crystal, symmetry, case, theory, remark, result, experiment
rock-salt KCl, Fm-3m, -, revPBE+D3, "of the electrons alone, at long wavelengths", optical refractive index 1.51; n_max − n_min 0.000, "refractive index = 1.4904 (at 589 nm, 293 K, relative to air)"
cubic SrF2, Fm-3m, -, r²SCAN+D4, -, B0 76 GPa, "bulk modulus = 68.08 GPa (fluorite, 300 K, isothermal, ultrasonic pulse)"
Rb2Zn3(SeO3)4, P2_1/c, -, revPBE, -, lattice parameter along the a axis 14.486 Å; lattice parameter b 7.726 Å; c-axis lattice parameter 15.515 Å; interaxial angle β 95.29 deg, -
BaPd(IO3)4, P1, on the r2SCAN structure, HISS, -, theoretical minimum direct band gap 4.92 eV, band gap = 1.97 eV (UV-vis diffuse reflectance)
Mg10Si3O14(OH)4, Pnn2, -, MS2, -, ΔEf -2.5 eV/atom, "Mg10Si3O14(OH)4 (superhydrous B, Pnnm): formation enthalpy = -9328 kJ/mol (298 K, drop-solution calorimetry)"
trirutile NiTa2O6, -, -, DFT-r2SCAN, -, cohesive energy E_coh 6.87 eV/atom, -
Cs2HgSn3S8, P2_12_12_1, on the r2SCAN+rVV10 structure, G0W0 from r²SCAN, -, theoretical band gap 3.1 eV, band gap = 2.72 eV (orthorhombic)
Nb2SnC MAX phase, -, -, SCAN, -, B0 173 GPa, "bulk modulus = 180 GPa (211 MAX phase, hexagonal, powder, 300 K, high-pressure synchrotron XRD in DAC)"